DFT results

Compound & Space group & experimental value & Theory & Remark & Result \\
\hline
Zr$_2$Co$_{11}$ & R-3m & Zr2Co11 (rhombohedral): saturation magnetisation = 0.8 T & DFT (PBE) & - & largest atomic moment 1.66 μB; magnetisation 1.02 T; size of the spin polarisation at Fermi level 65 %; lead of parallel spins over the best other order 53 meV per magnetic atom \\
Rb$_3$Cu$_4$O$_8$ & P-1 & - & r2SCAN meta-GGA & - & largest atomic moment 0.10 μB; magnetisation 0.05 T; size of the spin polarisation at Fermi level 99 %; lead of parallel spins over the best other order 12 meV per magnetic atom \\
GdNbO4 & I41/a & - & r2SCAN+rVV10 & - & largest atomic moment 6.88 μB; magnetisation 0.00 T; lead of parallel spins over the best other order -1 meV per magnetic atom \\
SrLaNiO$_4$ & I4mm & - & r2SCAN meta-GGA & the magnetic order is undecided & largest atomic moment 0.99 μB; magnetisation 0.00 T; size of the spin polarisation at Fermi level 0.0 %; lead of parallel spins over the best other order -1 meV per magnetic atom \\
KLiNi$_2$O$_4$ & C2/m & - & r2SCAN+U & - & largest atomic moment 1.00 μB; magnetisation 0.00 T; lead of parallel spins over the best other order -6 meV per magnetic atom \\
BaCaFe$_4$O$_8$ & P-31m & - & r2SCAN+U & - & largest atomic moment 3.66 μB; magnetisation 0.00 T; lead of parallel spins over the best other order -316 meV per magnetic atom \\
Ac$_2$MnSiO$_6$ & Fm-3m & - & r2SCAN meta-GGA & - & largest atomic moment 4.12 μB; magnetisation 0.00 T; lead of parallel spins over the best other order -14 meV per magnetic atom \\
CrTi2O6 & C2/m & - & r2SCAN+U+rVV10 & the magnetic order is undecided & largest atomic moment 1.73 μB; magnetisation 0.25 T; lead of parallel spins over the best other order 0.0 meV per magnetic atom \\
CoIrBeSi & F-43m & - & r2SCAN meta-GGA & - & largest atomic moment 0.83 μB; magnetisation 0.00 T; size of the spin polarisation at Fermi level 0.0 %; lead of parallel spins over the best other order -53 meV per magnetic atom \\
Mn$_3$Sb$_2$Te & Cmcm & - & r2SCAN meta-GGA & - & largest atomic moment 4.14 μB; magnetisation 1.05 T; size of the spin polarisation at Fermi level 10 %; lead of parallel spins over the best other order 45 meV per magnetic atom \\
Cs$_2$FeF$_5$ & P4/mmm & - & r2SCAN+U & - & largest atomic moment 4.05 μB; magnetisation 0.00 T; lead of parallel spins over the best other order -46 meV per magnetic atom \\
KCu2Mo2Cl9 & R32 & - & r2SCAN meta-GGA & - & largest atomic moment 1.74 μB; magnetisation 0.00 T \\
TiTa$_2$Be$_2$ & P4/mbm & - & r2SCAN meta-GGA & - & largest atomic moment 0.82 μB; magnetisation 0.00 T; size of the spin polarisation at Fermi level 0.0 %; lead of parallel spins over the best other order -45 meV per magnetic atom \\
Ca$_5$Sb$_3$ & I4/mcm & - & DFT (PBE) & - & largest atomic moment 0.05 μB; magnetisation 0.04 T; size of the spin polarisation at Fermi level 17 %; lead of parallel spins over the best other order 20 meV per magnetic atom \\
Pb$_5$Fe$_2$O$_7$Cl$_2$ & I4/mmm & - & r2SCAN meta-GGA & - & largest atomic moment 3.64 μB; magnetisation 0.00 T; lead of parallel spins over the best other order -348 meV per magnetic atom \\
Cr$_4$CN$_2$Cl$_2$ & P-3m1 & - & r2SCAN+rVV10 & - & largest atomic moment 2.35 μB; magnetisation 0.00 T; lead of parallel spins over the best other order -228 meV per magnetic atom \\
Na$_2$Fe$_3$O$_8$ & C2/m & - & r2SCAN meta-GGA & - & largest atomic moment 2.30 μB; magnetisation 0.16 T; lead of parallel spins over the best other order -38 meV per magnetic atom \\
BaFe$_2$(PO$_4$)$_2$ & P-1 & BaFe2(PO4)2 (R-3): ordered moment = 5 μB (for Fe, powder neutron diffraction) & r2SCAN meta-GGA & - & largest atomic moment 3.46 μB; magnetisation 0.00 T; lead of parallel spins over the best other order -4 meV per magnetic atom \\
K$_2$FeN$_2$ & I4/mmm & - & r2SCAN meta-GGA & - & largest atomic moment 1.49 μB; magnetisation 0.00 T; lead of parallel spins over the best other order -195 meV per magnetic atom \\
EuZn & Pm-3m & - & r2SCAN meta-GGA & - & largest atomic moment 6.90 μB; magnetisation 0.00 T; size of the spin polarisation at Fermi level 0.0 %; lead of parallel spins over the best other order -68 meV per magnetic atom \\
FeCo$_6$Cu & Fm-3m & - & r2SCAN meta-GGA & - & largest atomic moment 2.91 μB; magnetisation 1.83 T; size of the spin polarisation at Fermi level 67 %; lead of parallel spins over the best other order 133 meV per magnetic atom \\
Hf$_4$Re$_3$Co & Im-3m & - & r2SCAN meta-GGA & - & largest atomic moment 1.29 μB; magnetisation 0.00 T; size of the spin polarisation at Fermi level 0.0 %; lead of parallel spins over the best other order -28 meV per magnetic atom \\
Cr2F5 & Imma & Cr2F5 (C2/c): ordered moment = 2.66 μB (for Cr, 2 K, neutron powder diffraction) & r2SCAN+U & the magnetic order is undecided & largest atomic moment 3.02 μB; magnetisation 0.00 T; lead of parallel spins over the best other order -1 meV per magnetic atom \\
Mn$_{10}$Ir$_{16}$P$_3$ & P4/mmm & - & r2SCAN meta-GGA & the magnetic order is undecided & largest atomic moment 3.49 μB; magnetisation 0.00 T; size of the spin polarisation at Fermi level 0.0 %; lead of parallel spins over the best other order -321 meV per magnetic atom \\
Gd$_3$Ni$_2$ & Cmcm & Gd3Ni2 (C2/m): net moment = 4.2 μB/atom (at 5 K, by magnetisation, on a polycrystal) & DFT (PBE) & - & largest atomic moment 6.98 μB; magnetisation 0.00 T; size of the spin polarisation at Fermi level 0.0 %; lead of parallel spins over the best other order -10 meV per magnetic atom \\
LiCrVF$_6$ & P321 & - & r2SCAN+U & the magnetic order is undecided & largest atomic moment 2.48 μB; magnetisation 0.70 T; lead of parallel spins over the best other order 0.2 meV per magnetic atom \\
Li$_2$Fe$_3$O$_5$ & C2/m & - & r2SCAN+U & - & largest atomic moment 3.98 μB \\
AgBi$_2$FeS$_5$ & P2/m & - & r2SCAN meta-GGA & - & largest atomic moment 3.37 μB; magnetisation 0.00 T; lead of parallel spins over the best other order -429 meV per magnetic atom \\
Cs$_2$WCl$_6$ & I4/mmm & - & r2SCAN+rVV10 & - & largest atomic moment 1.17 μB; magnetisation 0.00 T; lead of parallel spins over the best other order -7 meV per magnetic atom \\
BaMnTe$_2$ & P4/nmm & - & r2SCAN+rVV10 & - & largest atomic moment 4.14 μB; magnetisation 0.00 T; lead of parallel spins over the best other order -109 meV per magnetic atom \\
MnTi2O4 & Fd-3m & - & r2SCAN meta-GGA & - & largest atomic moment 3.86 μB; magnetisation 0.45 T; size of the spin polarisation at Fermi level 93 %; lead of parallel spins over the best other order 13.1 meV per magnetic atom \\
RbCuCl3 & C2/c & - & r2SCAN meta-GGA & - & largest atomic moment 0.58 μB; magnetisation 0.00 T; lead of parallel spins over the best other order -6 meV per magnetic atom \\